First-principles data

Within DD-PBE0, the Co_Mg defect in post-perovskite magnesium metagermanate (No. 63) (1 in every 6 substituted) is found to have a calculated widest gap near the Fermi level of 5.116 eV, a calculated gap between filled and empty levels of 5.116 eV, a net spin moment of the cell of 3 μB and a largest spin moment on one atom of 2.670 μB. Experiment gives undoped MgGeO3 (Pbca) an optical gap of 5.68 eV (polycrystal, 295 K, diffuse reflectance).

The Bi_W defect in monoclinic WAlO4 (tungsten aluminum oxide) (No. 12) (1 in every 8 substituted) was studied in hybrid DFT (HSE06), where its calculated widest gap near the Fermi level equals 1.068 eV and its calculated gap between filled and empty levels equals 0.000 eV.

Within HSE06+SOC, the Se_Bi defect in hexagonal Bi2 O9 Si3 (No. 176) (1 in every 4 substituted) is found to have a calculated widest gap near the Fermi level of 3.107 eV, a calculated gap between filled and empty levels of 1.356 eV, a net spin moment of the cell of 0.982 μB, a largest spin moment on one atom of 0.468 μB and a largest orbital moment on one atom, in size of 0.403 μB.

A vanadium substitutional on platinum in trigonal Zr2PtS6 (zirconium platinum sulfide) (No. 164) (1 in every 4 substituted) was studied in HSE06+D3(BJ) (remark: doubtful), where its calculated widest gap near the Fermi level equals 0.944 eV.

Within hybrid DFT (HSE06), a neutral F interstitial in AgRhF4 (P21/c) (24-atom cell) is found to have a calculated widest gap near the Fermi level of 2.129 eV and a calculated gap between filled and empty levels of 0.000 eV.

The Mn_Cd defect (site 3 of 3) in rhombohedral Cd3 Mg2 S4 Se1 (No. 160) (dopant: Mn, 16.7%) was studied in hybrid DFT (HSE06), where its calculated widest gap near the Fermi level equals 2.155 eV, its calculated gap between filled and empty levels equals 2.155 eV, its net spin moment of the cell equals 5 μB and its largest spin moment on one atom equals 4.528 μB.

Within M05-2X, InGa3Sb4 (P3m1) is found to have a calculated widest gap near the Fermi level of 2.596 eV and a calculated gap between filled and empty levels of 2.596 eV. When Ga0.75In0.25Sb (alloy, F-43m) is measured, the band gap is 0.5 eV (polycrystal, 300 K, electrical and optical).

The C_As defect in orthorhombic Al3 As2 Ga3 Sb4 (No. 25) (1 in every 8 substituted) was studied in hybrid DFT (HSE06), where its calculated widest gap near the Fermi level equals 0.609 eV and its calculated gap between filled and empty levels equals 0.000 eV.

Within HSE06+D3(BJ), the I_Se defect (site 2 of 3) in triclinic Ga8 S1 Se3 Te4 (No. 1) (1 in every 6 substituted) is found to have a calculated widest gap near the Fermi level of 0.544 eV and a calculated gap between filled and empty levels of 0.000 eV.

Bi4Si3O12 (I-43d) was studied in revM11, where its calculated widest gap near the Fermi level equals 10.43 eV and its calculated gap between filled and empty levels equals 10.43 eV. Experiment gives Bi4Si3O12 (I-43d) an optical gap of 4.35 eV (single crystal, transmission cut-off wavelength).

Within r2SCAN0, the neutral Se_i defect in trigonal In2 S1 Se1 (No. 156) (36-atom simulation cell) is found to have a calculated widest gap near the Fermi level of 2.053 eV and a calculated gap between filled and empty levels of 2.053 eV.

Within hybrid DFT (HSE06), the neutral V_Al defect (site 2 of 3) in tetragonal Al5 P2 Sb3 (No. 119) (50-atom simulation cell) is found to have a calculated widest gap near the Fermi level of 0.457 eV, a calculated gap between filled and empty levels of 0.000 eV, a net spin moment of the cell of 1 μB and a largest spin moment on one atom of 0.121 μB.

Within DFT (PBEsol), the Ge_N defect in tetragonal Be1 C1 N2 (No. 122) (1 in every 24 substituted) (remark: doubtful) is found to have a calculated widest gap near the Fermi level of 1.509 eV.

PbZnS2 (P3m1) was studied in HSE06+D3(BJ), where its calculated widest gap near the Fermi level equals 0.842 eV and its calculated gap between filled and empty levels equals 0.842 eV.

Ti substituting for Bi in Ba2BiInSe5 (Cmc21) (16.7% Ti) was studied in hybrid DFT (HSE06), where its calculated widest gap near the Fermi level equals 1.626 eV, its calculated gap between filled and empty levels equals 1.626 eV, its net spin moment of the cell equals 1 μB and its largest spin moment on one atom equals 0.896 μB. Measurements on undoped Ba2BiInSe5 (Cmc21) find a band gap of 1.4 eV.

The H_O defect (next to 1 Ge) in hexagonal Bi2 Ge3 O9 (No. 176) (1 in every 18 substituted) was studied in hybrid DFT (HSE06), where its calculated widest gap near the Fermi level equals 2.581 eV, its calculated gap between filled and empty levels equals 1.493 eV, its net spin moment of the cell equals 1 μB and its largest spin moment on one atom equals 0.153 μB.

Within DFT (r2SCAN), the P_N defect (site 3 of 4) in monoclinic Y6ScInN8 (yttrium scandium indium nitride) (No. 10) (1 in every 16 substituted) is found to have a calculated widest gap near the Fermi level of 0.860 eV and a calculated gap between filled and empty levels of 0.860 eV.

Within hybrid DFT (HSE06), Na substituting for Pb (site 1 of 4) in Pb4Sn2Se5Te (P3m1) (1 in 12) is found to have a calculated widest gap near the Fermi level of 0.540 eV and a calculated gap between filled and empty levels of 0.000 eV.

The neutral V_P defect (site 5 of 6) in monoclinic In3GaAl2P6 (indium gallium aluminum phosphide) (No. 6) (24-atom simulation cell) was studied in TM (remark: doubtful: the moment doesn't fit the electron count, so bands are partly filled on this k-mesh), where its calculated widest gap near the Fermi level equals 0.421 eV and its calculated gap between filled and empty levels equals 0.000 eV.

Br substituting for I (2-fold site) in a sheet of ScOI (25% Br) was studied in hybrid DFT (HSE06), where its calculated widest gap near the Fermi level equals 3.085 eV and its calculated gap between filled and empty levels equals 3.085 eV.

Ge substituting for S in PtS (P42/m) (1 in 16) was studied in B1WC, where its calculated widest gap near the Fermi level equals 0.954 eV and its calculated gap between filled and empty levels equals 0.954 eV. Experimentally, undoped PtS (P42/mmc) has an optical gap of 0.8 eV (300 K, direct).

Within r2SCANh, the neutral In_As defect in trigonal Al1 As1 In1 Sb1 (No. 156) (36-atom simulation cell) (remark: doubtful) is found to have a calculated widest gap near the Fermi level of 0.364 eV, a calculated gap between filled and empty levels of 0.364 eV and a net spin moment of the cell of 2 μB.

The neutral Ca_i defect in tetragonal Cs2CaH4 (cesium calcium hydride) (No. 139) (35-atom simulation cell) was studied in DFT (PBEsol) (remark: doubtful: the moment doesn't fit the electron count, so bands are partly filled on this k-mesh), where its calculated widest gap near the Fermi level equals 2.693 eV and its calculated gap between filled and empty levels equals 0.000 eV.

The Ga_Al defect in rhombohedral perovskite lanthanum aluminate (1 in every 8 substituted) was studied in DFT (PBEsol), where its calculated widest gap near the Fermi level equals 4.044 eV and its calculated gap between filled and empty levels equals 4.044 eV. In experiments on undoped LaAlO3 (R-3c), the band gap is 5.6 eV (single crystal, optical measurement).

Within rVV10, monoclinic BeHg2Te3 (beryllium mercury telluride) (No. 8) is found to have a calculated widest gap near the Fermi level of 0.301 eV and a calculated gap between filled and empty levels of 0.301 eV.

monoclinic TlZnCl3 (thallium zinc chloride) (No. 12) was studied in B3PW91, where its calculated widest gap near the Fermi level equals 5.348 eV and its calculated gap between filled and empty levels equals 5.348 eV.

S substituting for F (next to 2 Ni and 1 Zn) in SrNi2ZnF8 (Cmmm) (1 in 32) was studied in hybrid DFT (HSE06) (remark: doubtful: two programs disagree under PBEsol), where its calculated widest gap near the Fermi level equals 2.947 eV and its calculated gap between filled and empty levels equals 2.947 eV.

monoclinic Ba2LuInSe5 (barium lutetium indium selenide) (No. 4) was studied in hybrid DFT (HSE06), where its calculated widest gap near the Fermi level equals 2.147 eV and its calculated gap between filled and empty levels equals 2.147 eV.

monoclinic ZnAl4O7 (zinc aluminum oxide) (No. 15) was studied in hybrid DFT (HSE06), where its calculated widest gap near the Fermi level equals 5.837 eV and its calculated gap between filled and empty levels equals 5.837 eV.

Within hybrid DFT (HSE06), Y2VPO8 (I-4m2) is found to have a calculated widest gap near the Fermi level of 4.675 eV and a calculated gap between filled and empty levels of 4.675 eV.

Within r2SCAN+rVV10, the I_Se defect in monoclinic Ge2 S3 Se1 (No. 8) (dopant: I, 25%) is found to have a calculated widest gap near the Fermi level of 1.356 eV and a calculated gap between filled and empty levels of 0.000 eV.

Pd substituting for Ti in TiS2 (I41/amd) (1 in 8) was studied in hybrid DFT (HSE06), where its calculated widest gap near the Fermi level equals 0.401 eV and its calculated gap between filled and empty levels equals 0.401 eV. In experiments on undoped TiS2 (C6, P-3m1), the optical gap is 0.7 eV (298 K, Ti1+xS2, x near 0).